Computed values

compound, symmetry, system, experimental value, method, remark, result
hexagonal ordered Li3P0.5As0.5, No. 187, -, -, SCAN, -, m_e* 0.31 m_e
orthorhombic B4N3P, No. 44, -, -, PBE+D4, -, calculated band gap 0.56 eV
calcite-type zinc(II) carbonate, -, (0001)-plane biaxial strain: +1.6%, -, PBEsol, doubtful: two programs disagree under PBEsol, direction-averaged hole mass m_h (harmonic mean) 1.686 m_e
rock-salt indium mononitride, No. 225, -, bulk modulus = 170 GPa (rocksalt), GFN1-xTB (tight binding), -, bulk elastic modulus 127 GPa
fluorite-type Al2Cu, Fm-3m, -, -, PBE, -, density of states N(E) averaged over approximately E_F ± 0.2 eV 0.285 states/eV per atom; mean Fermi velocity ⟨v_F⟩ 11.44 10⁵ m/s
rhombohedral ordered In0.5Ga0.5Se0.5Te0.5, No. 160, (0001)-plane biaxial strain: -1%, -, PBE+D3(BJ), -, strain energy per atom 1.419 meV per atom; mean in-plane normal stress in the tension-positive convention -0.733 GPa
YInO3, R32, -, -, r2SCAN+rVV10, doubtful, direction-averaged hole mass m_h (harmonic mean) 1.692 m_e
orthorhombic indium monoiodide, No. 63, -, -, PBE, -, calculated band gap 1.35 eV
LiAlO2, P63/mmc, -, "LiAlO2 (orthorhombic, Pna21): refractive index = 1.604 (at 589 nm, least principal value)", PBEsol, -, lowest zone-centre optic mode frequency (negative when imaginary) -240.0 1/cm; mean clamped-ion dielectric constant 3.057; orientationally averaged refractive index in the long-wavelength limit 1.748; birefringence Δn (n_e − n_o) -0.084
Mo, Im-3m, +1.2% uniaxial strain along [111], "unstrained Mo (Im-3m): a = 3.15 Å; unstrained Mo (bcc, Im-3m): density = 10.2 g/cm³ (298 K)", PBEsol, -, a-axis length 3.132 Å; density 10.37 g/cm^3; mean nearest-neighbour (NN) spacing 2.703 Å; minimum first-shell distance around Mo 2.703 Å; longest Mo–neighbour distance in the first coordination sphere 2.741 Å; avg. transverse strain ε_T -0.388 %
HfVSe4, Pc, -, -, PBEsol, -, atomic volume 21.5 Å³ per atom
orthorhombic ordered Si0.5Ge0.5, No. 40, shear strain of +3% between the [001] and [010] directions, "Si0.5Ge0.5 (alloy, amorphous): optical gap = 1.45 eV (film, hydrogenated a-Si,Ge:H, about 50 at.% Ge, glow discharge, Tauc plot)", PBE0, -, calculated band gap 1.57 eV
inverse perovskite LiSrH3, Pm-3m, -, -, HSE06, -, calculated minimum direct energy gap 3.895 eV
tetragonal La2RuAlO6, No. 123, -, -, PBEsol, -, density of states N(E) averaged over approximately E_F ± 0.2 eV 0.347 states/eV per atom; spin polarization near E_F -7.07 %
B2 MnPd, Pm-3m, -, volume = 15.63 Å³/atom (diffraction), PBEsol, -, atomic volume 14.2 Å³ per atom
trigonal WVS2Se2, No. 156, same cell size and shape as WMoS2Se2, -, LDA, -, density of states at the Fermi level 0.649 states/eV per atom; maximum atom-resolved spin moment 0.000 Bohr magnetons